| Compound | Symmetry | Case | Theory | Remark | Result | lab value |
|---|---|---|---|---|---|---|
| V$_6$AgSe$_8$ | R-3 | - | hybrid DFT (HSE06) | - | calculated VBM–CBM gap 0.00 eV | - |
| ordered PbSn$_3$Se$_{3.5}$S$_{0.5}$ | Cm | - | rev-vdW-DF2 | - | electron effective mass 0.20 m₀ | - |
| CrNi6Sn | P4/mmm | - | DFT-LDA | - | D(E) averaged from about 0.2 eV below to about 0.2 eV above E$_F$ 0.937 states/eV per atom; spin polarization near the Fermi level 62.01 %; maximum spin magnetic moment on a single atom 1.447 μ_B | - |
| In5GaAl2N4As4 | Pm | - | PET-MAD-S 1.6 (machine-learned potential) | - | softest optical mode frequency at q = 0 (negative if unstable) 39.47 cm⁻¹ | - |
| RbScTe2 | R-3m | - | DFT (PBEsol) | - | Hill shear modulus 19.28 GPa; aggregate Young's modulus Y (VRH) 48.37 GPa; elastic modulus C$_{11}$ 59.05 GPa; elastic modulus C$_{12}$ 17.13 GPa; elastic modulus C$_{13}$ 20.89 GPa | - |
| LuNi$_2$Al$_5$ | Immm | - | SCAN+rVV10 | doubtful: it includes the strain energy of another functional's geometry | formation energy from the elements -0.60 eV per atom | - |
| Hf$_2$CN$_4$ | P-3m1 | +1% (0001) biaxial strain | DFT (PBEsol) | - | electron effective mass 1.06 m₀ | - |
| ordered Zr$_{0.2}$Ti$_{0.8}$Se$_2$ | P-3m1 | - | r2SCAN+rVV10 | - | formation energy from the elements -1.35 eV per atom | - |
| C$_8$H$_{10}$ | P2$_1$/c | under 3 GPa | PET-OMat-S+D3(BJ) (machine-learned potential) | - | atomic volume 7.3 Å³ per atom | C8H10 (P21/c) at ambient pressure: volume 9.18 Å³/atom (160 K, diffraction) |
| PbHgSSe | P2/m | - | MS0 | - | atomic volume 25.0 Å³ per atom | - |
| Ag$_3$InSnBi | R3 | - | hybrid DFT (HSE06) | doubtful: it includes the strain energy of another functional's geometry | formation energy from the elements 0.06 eV per atom | - |
| Y5CSe4 | I4/m | - | DFT (r2SCAN) | - | lattice parameter a 8.949 angstrom; cell length c 5.645 angstrom; mass density 5.674 g/cc; average distance from each atom to its closest neighbor 2.659 angstrom | - |
| FeIr$_3$ | Pm-3m | uniaxial strain ε = +1.6% along [001] | DFT (PBEsol) | - | D(E) averaged from about 0.4 eV below to about 0.4 eV above E$_F$ 1.102 states/eV per atom; maximum spin magnetic moment on a single atom 2.277 μ_B; M$_{orb}$ for the most magnetic atomic species 0.115 μ_B; energy relative to the unstrained structure 3.645 meV atom⁻¹; uniaxial stress (tension positive) 5.490 GPa | - |
| Nb$_2$MnTe$_4$ | C2/m | magnetic moments in a 120° spiral | DFT (PBEsol) | - | average distance from each atom to its closest neighbor 2.730 angstrom | - |
| MgZn3S3Te | P3m1 | +6.75% shear strain between [0001] and [1-100] | DFT (r2SCAN) | - | harmonic mean of the directional hole effective masses 0.336 m₀; energy relative to the unstrained structure 6.379 meV atom⁻¹; shear stress τ 1.260 GPa | - |
| In$_4$Al$_3$Sb$_2$As$_5$ | R3m | -0.8% (10-10) biaxial strain | DFT (PBEsol) | - | atomic volume 27.4 Å³ per atom | - |